optB86b-vdW gives chalcopyrite CuAlS₂ a unit-cell parameter a of 5.306 Å and a lattice parameter c of 10.506 Å. In the lab, CuAlS2 (I-42d) shows a = 5.323 Å.

SCAN predicts that rhombohedral Bi2Se3 (R-3m) has a calculated direct gap E_g^dir of 0.56 eV. When it is measured, the band gap is 0.27 eV (tetradymite, 298 K).

PBE+U predicts that Ca2Fe2O5 (Pnma) has a C33 of 198 GPa, a C44 of 61.3 GPa and a C66 of 58.5 GPa.

PBE0 gives OsO4 (C2/c) a calculated electronic band gap of 5.94 eV.

SCAN gives α-Ti (P6₃/mmc, no. 194) a K_0 of 118 GPa. Measurements on it find a bulk modulus of 105.1 GPa (300 K).

B3LYP predicts that perovskite KCuF3 (I4/mcm) has an atomic volume of 14.2 Å^3/atom. When KCuF3 (I4/mcm) is measured, the volume is 13.48 Å³/atom (diffraction).

HSE06 gives γ-Ag₂WO₄ (Fd3̄m, no. 227) (r²SCAN-relaxed geometry) a calculated direct gap E_g^dir of 3.31 eV. Experimentally, it has a band gap of 3.21 eV (powder, diffuse reflectance).

r2SCAN predicts that half-Heusler LuPtBi has an E_f of -1.09 eV atom⁻¹.

r2SCAN+rVV10 gives rock-salt TaN a unit-cell parameter a of 4.387 Å. In experiments on it, a = 4.33 Å (cubic).

PBE gives melilite-type Sr₂CdGe₂OS₆ an atomic volume of 24.9 Å^3/atom.

LDA predicts that 1T-VSe₂ (P3̄m1, no. 164) has an atomic volume of 18.1 Å^3/atom.

revPBE gives Cs2AgVS4 (Fddd) a unit-cell parameter a of 5.953 Å, a lattice constant b of 14.802 Å and a lattice parameter c of 25.759 Å. When it is measured, a = 5.846, b = 13.943, c = 24.241 Å (diffraction, on the paper's own axes).

revTPSS gives NaCl-type LaP a unit-cell parameter a of 6.035 Å. In the lab, it shows a = 6.01 Å (rock-salt).

r2SCAN predicts that MnSn₂ (I4/mcm, no. 140) has a unit-cell parameter a of 6.740 Å and a lattice parameter c of 5.605 Å. In experiments on it, a = 6.65, c = 5.43 Å (CuAl2 type (C16)).

vdW-DF3-opt2 predicts that A15 Ti₃Au has a unit-cell parameter a of 5.063 Å. In experiments on Ti3Au (Pm-3n), a = 5.1 Å (cP8).

LAK gives LaCuOTe (P4/nmm, no. 129) (r²SCAN-relaxed geometry) a calculated direct gap E_g^dir of 1.56 eV. When LaCuOTe (P4/nmm) is measured, the band gap is 2.4 eV (powder, optical measurement).

HSE06 gives Cs2AgBiBr6 (Fm-3m) an E_f of -1.25 eV atom⁻¹.

LDA predicts that cubic Laves phase ZrMo₂ has a shear modulus (isotropic average) of 58.3 GPa, an isotropic Young's modulus of 160 GPa, an orientation-averaged Poisson's ratio of 0.374, a C11 of 278 GPa, a C12 of 178 GPa and a C13 of 178 GPa. Measurements on ZrMo2 (Fd-3m) find a shear modulus of 66.1 GPa (C15 Laves, polycrystal, sample with 5% Mo, corrected for porosity, ultrasonic pulse-echo).

PBEsol predicts that CuCrO2 (R-3m) has a unit-cell parameter a of 2.895 Å and a lattice parameter c of 17.256 Å. When it is measured, a = 2.967, c = 17.021 Å (mcconnellite, powder, microwave fired, XRD).

LDA gives Ba₂BiFeS₅ (Pnma, no. 62) a unit-cell parameter a of 11.762 Å, a lattice constant b of 8.829 Å and a lattice parameter c of 8.311 Å. As measured, it has a = 12.096, b = 8.893, c = 8.824 Å (orthorhombic Pnma, powder, 300 K, synchrotron XRPD Rietveld, on the paper's own axes).

HSE06 gives GdPdBi (F-43m) a calculated direct gap E_g^dir of 0.40 eV. Measurements on it find a band gap of 0.07 eV (polycrystal, thermal activation of resistivity above room temperature).

LDA predicts that D023 ZrAl₃ (I4/mmm, no. 139) has a unit-cell parameter a of 3.953 Å and a lattice parameter c of 17.049 Å. Experiment gives it a = 4.014, c = 17.32 Å (tetragonal).

AM05 gives malayaite (CaSnSiO₅) a unit-cell parameter a of 6.729 Å, a lattice constant b of 8.907 Å, a lattice parameter c of 7.197 Å and a lattice parameter β of 113.64 degrees. Experiment gives it a = 6.668 Å (X-ray diffraction, on the paper's own axes).

PBE+D3 predicts that CsLaP₄O₁₂ (P2₁, no. 4) has an E_f of -2.49 eV atom⁻¹.

r2SCAN+D4 gives B2 HfRu a net magnetization of 0.00 Bohr magnetons per atom.

rev-vdW-DF2 predicts that orthorhombic bixbyite Mn₂O₃ (remark: in its own antiferromagnetic order) has a net magnetization of 0.00 Bohr magnetons per atom.

PET-OMat (a learned potential that was trained on PBE), at its own relaxed structure and not DFT's gives cementite (Fe₃C) (Pnma, no. 62) an E_f of 0.05 eV atom⁻¹. In experiments on it, the formation enthalpy is 5.98 kcal/mol (orthorhombic, 298 K).

HSE06+D3 gives orthorhombic Cu₂ZnSiS₄ a calculated direct gap E_g^dir of 2.82 eV. Experiment gives Cu2ZnSiS4 (Pmn21) a smallest direct gap of 3.32 eV (wurtz-stannite, 300 K).

r2SCAN+D4 predicts that Cs2CuCl4 (Pnma) has a unit-cell parameter a of 9.764 Å, a lattice constant b of 7.571 Å and a lattice parameter c of 12.291 Å. When it is measured, a = 9.769, b = 7.607, c = 12.381 Å (diffraction, on the paper's own axes).

MS2 predicts that InSb₂S₄Cl (C2/m, no. 12) has an E_f of -0.51 eV atom⁻¹.

AM05 predicts that Ti2Ga (P63/mmc) has a unit-cell parameter a of 4.474 Å and a lattice parameter c of 5.385 Å. In the lab, it shows a = 4.51, c = 5.5 Å (B8_2).

rVV10 predicts that Zn2GeO4 (R-3) has an atomic volume of 13.9 Å^3/atom. Experiment gives Zn2GeO4 (R-3) a volume of 13.41 Å³/atom (diffraction).